We ran r2SCAN+D3(BJ) on the (110) surface of CaBi in #123 (film 13.1 angstroms in thickness) and found that its surface energy is 0.60 J/m².

When Ti substituting for In (site 2 of 2) in ε-InSe in P-6m2 (1 in 16) is calculated with BEEF-vdW, the net spin moment of the cell is 0.985 μB and the largest spin moment on one atom is 0.745 μB.

When the (110) surface of Sr₄CaO₅ in #87 (film 22.6 angstroms in thickness) is calculated with r2SCAN, the surface energy is 1.01 J/m².

We ran HSE06 on a neutral vacant palladium site (next to 2 Al, 6 Au and 5 Pd) in Pd₆Au₅Al in #71 (24-site supercell) and found that its density of states within about 0.4 eV of the Fermi level is 0.237 states/eV per atom.

When the (110) surface of ScTe in P4/nmm (11.3 Å film) is calculated with r2SCAN+SOC (remark: doubtful: it includes the strain energy of another functional's geometry), the surface energy is 0.36 J/m².

We ran PBEsol on the (110) surface of Nb₂MoZn in #123 (film 9.2 angstroms in thickness) and found that its density of states within about 0.2 eV of the Fermi level is 0.803 states/eV per atom.

We ran optB88-vdW on a neutral Pt vacancy in LaPtAs in P63/mmc (24-atom cell, from the pure elements) (remark: doubtful: it includes the strain energy of another functional's geometry) and found that its formation energy is 0.96 eV.

When the (100) surface of ScZr2Ni2 in P4/mbm (7.3 Å film) is calculated with r2SCAN+rVV10, the surface energy is 2.03 J/m².

When a 2D sheet of Hf₂ZrTiTe₈ is calculated with TM, the density of states within about 0.4 eV of the Fermi level is 0.343 states/eV per atom.

We ran r2SCAN on HfTa₂WC₄ in #10 and found that its density of states within about 0.4 eV of the Fermi level is 0.304 states/eV per atom.

When a barium substitutional on strontium in Sr₂CaZn₃Sn₄ in #21 (1 of 6 replaced) is calculated with PET-OMat-S (machine-learned potential), the substitution energy is -0.21 eV.

When an yttrium substitutional on hafnium in HfZrTiTe₆ in #156 (1 of 4 replaced) is calculated with rVV10, the substitution energy is -0.85 eV.

We ran r2SCANh on an antimony substitutional on zirconium in AgFeZr₂F₁₁ in #12 (1 of 4 replaced) and found that its calculated widest gap near the Fermi level is 1.710 eV, its calculated gap between filled and empty levels is 0.206 eV, its net spin moment of the cell is 9 μB and its largest spin moment on one atom is 3.958 μB.

We ran PBEsol+DMFT on Al substituting for O (site 1 of 3) in γ-Ti3O5 in C2/c (1 in 20) and found that its largest lasting moment of a d shell in the paramagnet is 0.658 μB and its largest instantaneous moment of a d shell is 1.575 μB.

We ran HISS on the (112̄0) surface of BaAgZn₂ in #160 (film 4.5 angstroms in thickness) and found that its calculated band gap is 0.00 eV.

We ran r2SCAN+SOC on an indium substitutional on aluminum (next to 6 Al, 2 Ir and 5 Pd) in IrPd₃Al₄ in #146 (1 of 16 replaced) and found that its density of states within about 0.4 eV of the Fermi level is 0.364 states/eV per atom.

When Mg₃Y in #221 is calculated with HSE06 (remark: doubtful), the density of states within about 0.4 eV of the Fermi level is 0.630 states/eV per atom.

We ran HSE06 on the (110) surface of BaInP in #129 (film 9.6 angstroms in thickness) and found that its work function is 3.55 eV.

When the (101) surface of Ag2In2Sn in P4/mbm (7.6 Å film) is calculated with r2SCAN, the mean distance to the nearest neighbour is 2.847 Å, the distance between the film's outermost nuclei is 7.026 Å and the shortest distance between two atoms is 2.785 Å.

We ran PBEsol+DMFT on neutral titanium on the gold site in TiFe₄Au in #216 (24-site supercell) and found that its largest lasting moment of a d shell in the paramagnet is 1.252 μB and its largest instantaneous moment of a d shell is 2.103 μB.

When the neutral fluorine interstitial in Nb₂WMoSe₈ in #187 (36-site supercell) is calculated with HISS, the density of states within about 0.4 eV of the Fermi level is 0.176 states/eV per atom.

We ran TASK on the (010) surface of Y₂PtSi in #38 (film 9.9 angstroms in thickness) and found that its work function is 3.37 eV.

When GaAl₃AsPSb₂ in #8 is calculated with r2SCAN, the volume is 25.3 Å³ per atom.

When neutral palladium on the magnesium site in MgPd₅Ga in #123 (28-site supercell) is calculated with r2SCAN+D3(BJ), the density of states within about 0.4 eV of the Fermi level is 0.656 states/eV per atom.

We ran HSEsol on the (110) surface of Ti₄RuAg in #123 (film 6.4 angstroms in thickness) and found that its calculated band gap is 0.00 eV.

We ran r2SCAN on BaSr₃Sb₂O in #107 and found that its calculated widest gap near the Fermi level is 1.153 eV and its calculated gap between filled and empty levels is 1.153 eV.

We ran HSE06 on a sulfur substitutional on oxygen in scheelite-type CaMoO₄ (1 of 16 replaced) and found that its calculated widest gap near the Fermi level is 3.522 eV and its calculated gap between filled and empty levels is 3.522 eV. Experimentally, undoped CaMoO4 (tetragonal scheelite, I41/a) has a band gap of 4.5 eV (single crystal, optical absorption).

When neutral platinum on the rhodium site in Ir₂RhPt in #123 (32-site supercell) is calculated with HSE06, the density of states within about 0.4 eV of the Fermi level is 1.008 states/eV per atom.

We ran HSE06 on Ni₄Cu₃ in #139 and found that its calculated band gap is 0.00 eV.

When a lanthanum substitutional on calcium in BaCaMg in #12 (1 of 12 replaced) is calculated with SevenNet-0 (machine-learned potential), the substitution energy is 0.31 eV.

We ran vdW-DF-cx on the (110) surface of BaZn in #221 (film 22.6 angstroms in thickness) and found that its work function is 1.02 eV.

When the (100) surface of Pb₄SnSe₅ in #71 (film 4.3 angstroms in thickness) is calculated with r2SCAN, the electron affinity is 3.18 eV.